Simulation summary

At the LDA level, Sn$_4$S$_4$Te$_3$Se [No. 6] shows a calculated E$_g$ of 0.00 eV.

According to SCAN+rVV10, the (001) face of LaFeSi$_2$ [No. 63] (film 10.0 angstroms in thickness) has a total magnetic moment per atom of 0.44 μB per atom.

At the HISS level, Se substituting for Si in chalcopyrite MgSiAs2 [I-42d] (1 in 8) (remark: doubtful) shows a calculated widest band gap in the vicinity of the Fermi level of 0.724 eV. Experimentally, undoped MgSiAs2 (I-42d) has a band gap of 1.83 eV.

According to PET-OMat-S (machine-learned potential), CrMoCN [No. 164] has an atomic volume of 9.2 A^3/atom.